{"compound": "Cd3Zn3TeS3Se2", "space_group": "Cm", "method": "PET-OMat-S (machine-learned potential)", "volume [Å³ per atom]": 25.8}
{"compound": "ordered Sc₀.₅In₀.₅N", "space_group": "R3m", "system": "Sb-for-N substitution (Sb_N) (site 1 of 8), 1 out of 24", "method": "DFT (r2SCAN)", "lattice constant a [Å]": 3.299, "lattice constant c [Å]": 63.86, "mean distance from the doped site to its 6 nearest neighbours [Å]": 2.602, "change in volume per atom [%]": 4.545}
{"compound": "Mg₂Cd₂S₃Se", "space_group": "Cm", "system": "(010) facet, film 8.2 angstroms in thickness", "method": "DFT (LDA)", "remark": "doubtful: it includes the strain energy of another functional's geometry", "surface energy [J/m²]": 0.54}
{"compound": "MgCdSTe", "space_group": "R3m", "system": "Ag-for-Cd substitution (Ag_Cd) (next to 1 S and 3 Te), 1 out of 8", "method": "DFT-PBEsol", "remark": "doubtful: the moment doesn't fit the electron count, so bands are partly filled on this k-mesh", "net spin moment of the cell [μB]": 0.556, "largest spin moment on one atom [μB]": 0.090}
{"compound": "Mn₃AuN", "space_group": "Pm3̄m", "system": "neutral B interstitial (Bᵢ), 35-atom host supercell, chemical potentials taken from the elemental phases", "method": "DFT-PBEsol", "remark": "not the ground state", "defect formation energy [eV]": 0.48}
{"compound": "K₂MgSnTe₄", "space_group": "I4̄2m", "system": "neutral K-site vacancy (V_K), 32-atom supercell", "method": "DFT (r2SCAN)", "computed widest gap near the Fermi level [eV]": 1.308, "computed gap between filled and empty levels [eV]": 0.000}
{"compound": "Ba₂NiH₄", "space_group": "I4/mmm", "method": "hybrid DFT (HSE06)", "lattice constant a [Å]": 4.016, "density [g/cm³]": 4.696, "mean distance to the nearest neighbour [Å]": 2.141, "mean distance from Ba to its 8 nearest neighbours [Å]": 2.735}
{"compound": "TaCoCuAl", "space_group": "F4̄3m", "system": "Ir-for-Co substitution (Ir_Co), 1 out of 8", "method": "DFT (r2SCAN)", "substitution energy [eV]": -1.04}
{"compound": "Zr2WCr2Mo", "space_group": "C2/m", "method": "DFT-PBEsol", "energy of formation [eV per atom]": -0.07}
{"compound": "TaRhAl₂", "space_group": "P4/mmm", "system": "(110) facet, film 8.3 angstroms in thickness", "method": "r2SCAN+SOC", "computed band gap [eV]": 0.00}
{"compound": "PtTa₂S₄Se₂", "space_group": "C2/m", "method": "v2-sregTM", "density of states within about 0.2 eV of the Fermi level [states/eV per atom]": 0.163}
{"compound": "La₆IrTe₂", "space_group": "P31m", "system": "Se-for-Te substitution (Se_Te), 1 out of 6", "method": "DFT (r2SCAN)", "lattice constant a [Å]": 8.808, "lattice constant c [Å]": 4.079, "mean distance from the doped site to its 9 nearest neighbours [Å]": 3.316, "change in volume per atom [%]": -1.439}
{"compound": "ordered Ta₀.₅Nb₀.₅W", "space_group": "P4/mmm", "system": "Hf-for-Ta substitution (Hf_Ta), 1 out of 8", "method": "TASK", "density of states within about 0.4 eV of the Fermi level [states/eV per atom]": 0.753}
{"compound": "oP10-iron tetraboride", "method": "DFT (r2SCAN)", "bulk modulus [GPa]": 284, "experiment": "bulk modulus 252 GPa (orthorhombic Pnnm, 300 K, single crystal X-ray diffraction in diamond anvil cell)"}
{"compound": "Ca₂LaN₂", "space_group": "R3̄m", "system": "(112̄0) facet, film 7.4 angstroms in thickness", "method": "DFT (r2SCAN)", "surface energy [J/m²]": 0.85}
{"compound": "FeCo4Ge", "system": "(100) film, about 15 Å thick (on the ordered crystal's own axes), with Ni for the outermost Co", "method": "DFT-PBEsol", "work function [eV]": 4.58}
{"compound": "In₃Se₄", "space_group": "R3̄m", "system": "atomically thin sheet, layer number N = 1", "method": "r2SCAN+D3(BJ)", "computed band gap [eV]": 0.00, "experiment": "In3Se4 (phase not stated): optical gap 0.55 eV (approximate, self-doped n-type)"}
{"compound": "Ca₂V₂O₇ (calcium pyrovanadate)", "space_group": "C2/m", "system": "(110) facet, film 11.2 angstroms in thickness", "method": "hybrid DFT (HSE06)", "ionization potential [eV]": 7.82}
{"compound": "Ag₈As", "space_group": "I4/mmm", "method": "DFT-PBEsol", "volume [Å³ per atom]": 16.8}
{"compound": "TaVMo", "space_group": "Imma", "method": "BLYP", "remark": "doubtful: it includes the strain energy of another functional's geometry", "energy of mixing from TaV2 and TaMo2 in the Fd-3m structure [meV/atom]": -91.92}
{"compound": "Sc5GeSe5", "space_group": "C2/m", "system": "(100) surface, 17.1 Å film", "method": "DFT-PBEsol", "surface energy [J/m²]": 1.35}
{"compound": "WVS₂Se₂", "space_group": "P1", "method": "r2SCAN+D3(BJ)", "lattice constant a [Å]": 3.236, "lattice constant b [Å]": 5.616, "lattice constant c [Å]": 12.79}
{"compound": "ScAuAg", "system": "(110) thin film, ≈7 Å thick, Ag → Cu substitution at the outermost Ag sites", "method": "hybrid DFT (HSE06)", "work function [eV]": 3.96}
{"compound": "Zr2Ru3NiSi3", "space_group": "Amm2", "method": "MS1", "energy of formation [eV per atom]": -0.64}